Calculated properties

1. LaY2BiTa2O12 (space group P2/c): r2SCAN V/N 13.2 Å³ per atom
2. Sc<sub>5</sub>HfN<sub>5</sub> (scandium hafnium nitride) (space group C2/m): r2SCAN V/N 12.5 Å³ per atom
3. Hf<sub>6</sub>CoSb<sub>2</sub> (hafnium cobalt antimonide) (space group P-62m): r2SCAN V/N 20.4 Å³ per atom
4. L12 Co<sub>3</sub>Ta: r2SCAN V/N 11.8 Å³ per atom; vs measured: volume 12.36 Å³/atom (diffraction)
5. Hf<sub>6</sub>NiAlSb (hafnium nickel aluminum antimonide) (space group P-6): r2SCAN V/N 20.0 Å³ per atom
6. α-NaFeO2-type HfN<sub>2</sub>Sr: r2SCAN V/N 14.2 Å³ per atom
7. β-NaFeO2-type magnesium silicon nitride: r2SCAN V/N 10.6 Å³ per atom
8. InZrTe (indium zirconium telluride) (space group P4/nmm): r2SCAN V/N 24.3 Å³ per atom
9. Sc3P (space group Cmcm): PBEsol V/N 19.8 Å³ per atom
10. Ti<sub>6</sub>Ga<sub>2</sub>N (titanium gallium nitride) (space group Fm-3m): r2SCAN V/N 14.8 Å³ per atom
11. Ti3Ta5C4 (space group P3m1), no spin: r2SCAN V/N 13.6 Å³ per atom
12. Pt<sub>5</sub>InTe<sub>2</sub> (platinum indium telluride) (space group I4/mmm): r2SCAN V/N 20.9 Å³ per atom
13. beta-cristobalite silicon(IV) oxide (space group Fd-3m): r2SCAN V/N 16.9 Å³ per atom; vs measured: volume 15.04 Å³/atom (diffraction)
14. ordered In<sub>0.8</sub>Ga<sub>0.2</sub>N (space group P2<sub>1</sub>): r2SCAN V/N 14.6 Å³ per atom
15. CuZr<sub>5</sub>Te<sub>4</sub> (copper zirconium telluride) (space group P-6m2): r2SCAN+rVV10 V/N 23.0 Å³ per atom
16. PdHf<sub>3</sub>O<sub>8</sub> (palladium hafnium oxide) (space group P1): r2SCAN V/N 11.4 Å³ per atom
17. WC-type vanadium(III) nitride (space group P-6m2): r2SCAN V/N 8.5 Å³ per atom; vs measured: VN (Fm-3m): volume 8.77 Å³/atom (diffraction)
18. CoNi2Be3 (space group P4/mmm): r2SCAN V/N 8.6 Å³ per atom
19. Ca-Bi compound CaBi (space group C2/m): r2SCAN V/N 32.2 Å³ per atom
20. bismuth iridate (space group Fd-3m): r2SCAN V/N 12.5 Å³ per atom
21. FHfN<sub>2</sub>Y (space group P-3m1): r2SCAN V/N 12.9 Å³ per atom
22. Ga<sub>3</sub>HfLu<sub>2</sub>N<sub>3</sub>Ti<sub>3</sub> (space group Cm): r2SCAN V/N 14.6 Å³ per atom
23. η-trimanganese dinitride: r2SCAN+rVV10 V/N 10.5 Å³ per atom
24. As<sub>2</sub>KMn<sub>2</sub>NaO<sub>2</sub>Ti (space group I4mm): r2SCAN V/N 16.6 Å³ per atom